Simulation summary

Q: What does DFT-r2SCAN give for Ge substituting for Ga in Zn2GaNO2 (space group Cmc21) (1 in 6)?
A: The lattice constant a is 9.622 Å, the lattice constant b is 5.606 Å, the lattice constant c is 5.246 Å, the mean distance from the doped site to its 4 nearest neighbours is 1.834 Å and the change in volume per atom is 0.765 %.

Q: What does DFT-PBEsol give for the Mg-Nb-Co compound MgNbCo2 (space group P4/mmm)?
A: The lattice constant a is 3.025 Å, the lattice constant c is 6.083 Å, the density is 7.015 g/cm³, the mean distance to the nearest neighbour is 2.580 Å and the shortest distance between two atoms is 2.532 Å.

Task: estimate the DFT-r2SCAN result for F substituting for C (site 1 of 2) in Nb4WC2N3 (space group P3m1) (1 in 8).
Answer: lattice constant a 2.966 Å, lattice constant c 14.44 Å, mean distance from the doped site to its 6 nearest neighbours 2.320 Å and change in volume per atom 0.268 %

Task: estimate the DFT-r2SCAN result for TiS2 (space group I41/amd).
Answer: lattice constant a 6.947 Å and lattice constant c 9.782 Å

Q: What does DFT-r2SCAN give for Re on the Al site (Re_Al) in B2 RuAl (sublattice concentration 1/16)?
A: The lattice constant a is 2.988 Å, the mean distance from the doped site to its 8 nearest neighbours is 2.570 Å and the change in volume per atom is 0.566 %.

Task: estimate the DFT-PBEsol result for Pb on the In site (Pb_In) in gold indium antimonide (Au3In3Sb) (space group R-3) (sublattice concentration 1/12).
Answer: lattice constant a 8.275 Å, lattice constant c 16.98 Å, mean distance from the doped site to its 5 nearest neighbours 3.043 Å and change in volume per atom 0.429 %

Task: estimate the HSE06+D3 result for WMoS3Se (space group Pmn21).
Answer: lattice constant a 3.172 Å, lattice constant b 5.488 Å, lattice constant c 12.70 Å, density 6.833 g/cm³, mean distance to the nearest neighbour 2.403 Å and mean spacing of the layers 6.352 Å

When Ag4TeO4S (P213) is measured, a = 8.626 Å (powder X-ray diffraction).
Task: estimate the DFT-r2SCAN result for Ag4TeO4S (space group P213).
Answer: lattice constant a 8.740 Å

Q: What does DFT-PBEsol give for W on the U site (W_U) in β-U2N3 (sublattice concentration 1/12)?
A: The lattice constant a is 3.640 Å, the lattice constant c is 5.731 Å, the mean distance from the doped site to its 7 nearest neighbours is 2.427 Å and the change in volume per atom is 0.044 %.

Task: estimate the DFT-r2SCAN result for Nb2VCN2 (space group P3m1).
Answer: lattice constant a 2.954 Å and lattice constant c 16.12 Å

Task: estimate the DFT-r2SCAN result for Pt28BiSi41 (space group P-6).
Answer: lattice constant a 10.39 Å and lattice constant c 12.05 Å

Task: estimate the DFT-r2SCAN result for ScAgZrSe4 (space group Imma).
Answer: lattice constant a 7.923 Å, lattice constant b 7.957 Å and lattice constant c 11.23 Å

Task: estimate the DFT-PBEsol result for a (001) film of LaIrGe (about 10 Å thick (on the ordered crystal's own axes)).
Answer: lattice constant a 6.458 Å, lattice constant b 6.458 Å, mean distance to the nearest neighbour 2.543 Å and height between the outermost atoms 8.322 Å

Task: estimate the DFT-r2SCAN result for lithium silver aluminum selenide (LiAgAl2Se4) (space group I-4).
Answer: lattice constant a 5.939 Å and lattice constant c 10.84 Å

Task: estimate the DFT-r2SCAN result for Ga on the Si site (Ga_Si) in Zn2Si2PAs3 (space group C2) (sublattice concentration 1/12).
Answer: lattice constant a 12.13 Å, lattice constant b 5.555 Å, lattice constant c 5.547 Å, mean distance from the doped site to its 4 nearest neighbours 2.407 Å and change in volume per atom 0.367 %

Q: What does DFT-r2SCAN give for Ga on the Si site (Ga_Si) (site 3 of 3) in SiGe (space group Pmma) (sublattice concentration 1/24)?
A: The lattice constant a is 3.930 Å, the lattice constant b is 3.918 Å, the lattice constant c is 16.72 Å, the mean distance from the doped site to its 4 nearest neighbours is 2.413 Å and the change in volume per atom is 0.311 %.